First-principles data

* AuIn2 (space group Fm-3m): SevenNet-0 (machine-learned potential) volume 25 Å³/atom; vs experimental value: volume 22.91 Å³/atom (diffraction)
* trigonal Bi2 Sb1 Y3 (space group P-3m1): r2SCAN+SOC volume 31 Å³/atom
* WRuNi2 (space group I-4m2): r2SCAN+rVV10 volume 12 Å³/atom
* rhombohedral As2 In5 N2 P1 (space group R3m): HSEsol volume 22 Å³/atom